[GGA-PBEsol] InGaAsSb (Pmm2, #25): volume = 28.4 A^3/atom
[LDA (VWN)] intermetallic RuCoNi₂ (F-43m, #216), at the lattice parameters of MnCoNi₂: density of states N(E) averaged over approximately E_F ± 0.2 eV = 2.049 states/eV per atom, average Fermi velocity = 1.362 10⁵ m/s, spin polarization around the Fermi energy = 1.46 %, largest single-site spin moment (m_max) = 1.258 μ_B
[r²SCAN] intermetallic AuAg₉InSn (P4mm, #99), under uniaxial strain of +2% in the [001] direction: volume = 18.2 A^3/atom
[GGA-PBE] 2H-gallium antimonide: lowest zone-center optical phonon frequency (negative if imaginary) = 39.06 cm-1
[SevenNet-l3i5 (machine-learned potential)] HgZn4Se3Te2 (R3m): elastic stiffness c44 = 15.49 GPa
[GGA-PBEsol] rubidium lanthanum sulfide (RbLaS₂) (R-3m, #166), under uniaxial strain of -1.6% in the [0001] direction (remark: without LO-TO splitting): highest optical phonon frequency at Γ = 239 cm-1
[PET-OMAD-S (machine-learned potential)] CoAl (P213), +1.2% shear strain between [110] and [001]: strain energy E_s = 0.344 meV/atom, stress in shear = 0.821 GPa
[HSE06@PBE] Mo2S3Se (Pmm2), +3.6% biaxial strain in the (010) plane: computed E_gap = 0.68 eV [lab value: Mo2S3Se (alloy, P63/mmc): optical gap 1.79 eV (1 layer, photoluminescence)]
[r²SCAN+D4] trigonal tellurium, +1% isotropic strain within the (0001) plane: lowest zone-center optical phonon frequency (negative if imaginary) = 85.95 cm-1
[GGA-PBE] niobium carbide (NbC) (P-6m2, #187), at the lattice parameters of NbN: lowest zone-center optical phonon frequency (negative if imaginary) = 523.1 cm-1
[r²SCAN] zirconium dihydride (ZrH₂) (Fm-3m, #225), at the lattice parameters of TiH₂: density of states N(E) averaged over approximately E_F ± 0.2 eV = 0.348 states/eV per atom, average Fermi velocity = 3.200 10⁵ m/s, elastic stiffness c11 = 212.9 GPa, elastic stiffness c12 = 405.7 GPa, elastic stiffness c44 = -95.46 GPa
[rigid-ion Morse (force field)] ordered Mg₀.₅Zn₀.₅O (Cm, #8), +1% isotropic strain within the (010) plane: volume = 11.9 A^3/atom